A freestanding sheet of AsSbSeTe2 (+3% in-plane biaxial strain) was studied in DFT-PBE (remark: without LO-TO splitting), where its ω_max(Γ) equals 186 cm⁻¹.
Within MEAM (force field), orthorhombic Co3Cu2 in Immm, #71 (remark: without LO-TO splitting) is found to have an ω_max(Γ) of 255 cm⁻¹.
orthorhombic ordered Ge0.25Si0.75O2 in Immm, #71 (at 2 GPa) was studied in DFT-PBEsol (remark: without LO-TO splitting), where its ω_max(Γ) equals 913 cm⁻¹.
B2 IrAl was studied in DFT (LDA) (remark: without LO-TO splitting), where its ω_max(Γ) equals 296 cm⁻¹.
In experiments on unstrained SnO2 (rutile, P42/mnm), the highest zone-centre phonon is 777 cm⁻¹ (single crystal, B2g mode). Within DFT-PBEsol, rutile tin dioxide ((001)-plane biaxial strain: +0.8%) (remark: without LO-TO splitting) is found to have an ω_max(Γ) of 720 cm⁻¹.
L12 LaPb3 in Pm-3m was studied in DFT-PBE (remark: without LO-TO splitting), where its ω_max(Γ) equals 110 cm⁻¹.
Within MACE-MPA-0 (machine-learned potential), GaVCGe in P3m1 (remark: without LO-TO splitting) is found to have an ω_max(Γ) of 516 cm⁻¹.
rhombohedral Hf2RuNb2N5 in R3m, #160 was studied in PET-OMat-S (machine-learned potential) (remark: without LO-TO splitting), where its ω_max(Γ) equals 611 cm⁻¹.
D019 Ti3Ga in P63/mmc, #194 (+1.5% strain along [11-20], no Poisson relaxation) was studied in PET-MAD-S 1.6+D3(BJ) (machine-learned potential) (remark: without LO-TO splitting), where its ω_max(Γ) equals 284 cm⁻¹.
RbIF2 in R-3m was studied in SevenNet-0 (machine-learned potential) (remark: without LO-TO splitting), where its ω_max(Γ) equals 354 cm⁻¹.
Within DFT-PBEsol, cubic LiCdPtSn in F-43m, #216 (fixed LiMgPtSn cell) (remark: without LO-TO splitting) is found to have an ω_max(Γ) of 322 cm⁻¹.
As measured, CdS (F-43m) has a highest zone-centre phonon of 246 cm⁻¹ (film, 4.1 nm, 100 K, in situ resonant Raman). CdS in P63mc (on the lattice of CdSe) was studied in Stillinger-Weber (force field) (remark: without LO-TO splitting), where its ω_max(Γ) equals 349 cm⁻¹.
A freestanding sheet of ordered GeS0.5Se0.5 was studied in DFT-PBE (remark: without LO-TO splitting), where its ω_max(Γ) equals 311 cm⁻¹.
Within PBE+D3(BJ), ZrPtSe4 in P2/m (remark: without LO-TO splitting) is found to have an ω_max(Γ) of 241 cm⁻¹.
Within DFT-PBEsol, trigonal ordered Cd0.5Hg0.5Te in P3m1, #156 (at 1 GPa) (remark: without LO-TO splitting) is found to have an ω_max(Γ) of 150 cm⁻¹.
cubic Ni2AgAl in Fm-3m, #225 was studied in DFT-PBEsol (remark: without LO-TO splitting), where its ω_max(Γ) equals 277 cm⁻¹.